Simulation summary

Crystal; Symmetry; Method; Bandgap (r2SCAN, SOC not included) [eV]; experiment
InAl2N3; Cc; r²SCAN; 2.49; -
monoclinic K2Na4Ge2O7; P21, no. 4; r²SCAN; 3.80; -
C16H12F2N2O; P-1; r²SCAN; 2.10; -
C2H6Cl3O2Ta; P-1; r²SCAN; 3.54; -
orthorhombic Ba3MgGeN4; Pnna, no. 52; r²SCAN; 1.83; -
monoclinic YScTe3; P21/m, no. 11; r²SCAN; 0.67; -
monoclinic CSO3ClF3; P21/c, no. 14; r²SCAN; 5.37; -
monoclinic ordered K0.5Li0.5ZnBr3; C2/c, no. 15; r²SCAN; 3.98; -
tetragonal ordered MgTe0.5Se0.5; P4/mmm, no. 123; r²SCAN; 1.31; -
monoclinic SbSeI; P21/m, no. 11; r²SCAN; 1.17; SbSeI (Pnma): band gap = 1.7 eV
(NH4)2PaF7; P21/c; r²SCAN; 4.63; -
monoclinic C12H6Br2Cu2FeN8; C2/c, no. 15; r²SCAN; 1.13; -
tetragonal HgAl2Po4; I-4, no. 82; r²SCAN; 0.66; -
monoclinic USnS4; C2/m, no. 12; r²SCAN; 0.24; -
triclinic C16H24B2P2; P-1, no. 2; r²SCAN; 4.25; -
orthorhombic Tl4I3F; Immm, no. 71; r²SCAN; 1.97; -
rhombohedral Pb4ScTa3O13; R3m, no. 160; r²SCAN; 2.10; -
Ac2Pa2O7; Fd-3m; r²SCAN; 0.42; -
monoclinic Ag(C4H4N2)(NO2); C2/c, no. 15; r²SCAN; 1.70; -
monoclinic ordered Cs1.5Na0.5ThS3; C2/m, no. 12; r²SCAN; 3.14; -
rhombohedral YScSe3; R3, no. 146; r²SCAN; 1.68; -
tetragonal SrCa2SbN; P4/mmm, no. 123; r²SCAN; 0.56; -
triclinic ordered Tl2Ge0.5Si0.5S3; P1, no. 1; r²SCAN; 1.98; -
ThPoS; Pnma; r²SCAN; 0.41; -
cubic Cs4PbCd3Cl12; Im-3m, no. 229; r²SCAN; 3.12; -
pyrochlore La2Hf2O7; Fd-3m, no. 227; r²SCAN; 4.76; La2Hf2O7 (pyrochlore, Fd-3m): optical gap = 5.55 eV (film, indirect, annealed at 950 C, transmittance Tauc plot)
rhombohedral SnSbSe; R-3m, no. 166; r²SCAN; 0.17; -
monoclinic LaY2N3; C2/m, no. 12; r²SCAN; 0.61; -
rhombohedral Zn2P2S6; R-3, no. 148; r²SCAN; 2.57; Zn2P2S6 (C2/m): band gap = 3.5 eV
rhombohedral ordered W0.5Mo0.5O3; R3m, no. 160; r²SCAN; 2.35; -
hexagonal KAl3Ge2O9; P63/mmc, no. 194; r²SCAN; 4.65; -
pyrite-type SnN2; -; r²SCAN; 1.59; -